- NiTiSi4 (No. 123), (100)-plane biaxial strain: -1.6%: DFT (LDA) density of states within about 0.2 eV of the Fermi level 0.362 states/eV per atom
- SrRuO3 (I4/mcm), -0.5% biaxial strain in the (110) plane: DFT (r2SCAN) density of states within about 0.2 eV of the Fermi level 0.249 states/eV per atom, spin polarisation near the Fermi level -92.74 %, largest spin moment on one atom 1.241 μB, energy relative to the unstrained cell 0.758 meV/atom, mean in-plane stress, positive in tension -2.062 GPa [experiment: unstrained SrRuO3 (Pnma): ordered moment = 1.4 μB (for Ru, neutron powder diffraction)]